| crystal | space group | functional | remark | energy of formation [eV per atom] | lab value |
|---|---|---|---|---|---|
| ScGaN2 | P-4m2 | DFT (PBEsol) | - | -1.08 | - |
| CaSn | Cmcm | DFT-LDA | - | -0.75 | formation enthalpy = -38 kcal/mol (298 K) |
| InGaN₂ | P3m1 | DFT-LDA | - | -0.39 | - |
| Pd₂In₃ | P3̄m1 | r2SCAN meta-GGA | - | -0.56 | formation enthalpy = -285 kJ/mol (at 300 K, by direct drop calorimetry) |
| Zr₂P₂S | P3̄m1 | DFT (PBEsol) | doubtful: it relaxed to a cell whose proportions differ from the given one's by over 8% | -1.01 | - |
| MgCdSe₂ | R3m | DFT-LDA | - | -0.89 | - |
| WMoC | I-4m2 | DFT-LDA | - | -0.09 | - |
| InB₂N₂P | P3m1 | DFT (PBE) | - | -0.04 | - |